Experimentally, GeFe2O4 (Fd-3m) has a volume of 10.63 Å³/atom (diffraction). At the DFT-PBE level, GeFe2O4 (No. 227) (nonmagnetic calculation) shows a volume of 10.4 Å³ per atom.
At the DFT-PBEsol level, TiNbO4 (No. 65) (under biaxial strain of +3% in the (001) plane, other dimensions fixed) shows a mean distance to the nearest neighbour of 2.018 Å, a shortest distance from Nb to its first shell of neighbours of 2.045 Å and a longest distance from Nb to its first shell of neighbours of 2.073 Å.
As measured, MnBr2 (CdI2 type, P-3m1) has an ordered moment of 5 μB (for Mn). At the vdW-DF-C09 level, manganese(II) bromide (No. 136) (remark: not the ground state) shows a largest spin moment on one atom of 4.510 μB.
At the DFT-PBE level, NaScPd6O8 (No. 200) shows a bulk modulus of 162 GPa.